Calculated properties

Compound	Symmetry	System	Functional	Result	lab value
Hf4N2AsTe	P-6m2, #187	-	r2SCAN+D3(BJ)	enthalpy of formation -1.31 eV per atom	-
Al7P2As3Sb2	R3m, #160	-	DFT (r2SCAN)	enthalpy of formation -0.51 eV per atom	-
Nb-Cd-Ga compound NbCdGa2	P4/mmm, #123	on the lattice of HfCdGa2	PET-OMat-S (machine-learned potential)	wavenumber of the lowest-lying optical phonon at the Brillouin zone centre (negative if imaginary) 79.03 cm⁻¹	-
NiSn2	I4/mcm	-	DFT-LDA	D(E) averaged from about 0.4 eV below to about 0.4 eV above E_F 0.441 states/eV per atom	-
tin titanium oxide SnTiO3	P21/m, #11	-1.2% biaxial strain in the (010) plane	hybrid DFT (HSE06)	computed E_g 3.03 eV	unstrained SnTiO3 (R-3): band gap = 1.82 eV (powder, diffuse reflectance)
BaAgSeF	P4/nmm, #129	-	PET-MAD-S 1.6 (machine-learned potential)	average volume per atom 22.6 Å3/atom	-
CNH6F	R3m, #160	-	r2SCAN+D3(BJ)	wavenumber of the lowest-lying optical phonon at the Brillouin zone centre (negative if imaginary) 117.7 cm⁻¹	-
Ta-Ag-Co compound TaAgCo2	P4/mmm, #123	-	DFT-LDA	average volume per atom 13.1 Å3/atom	-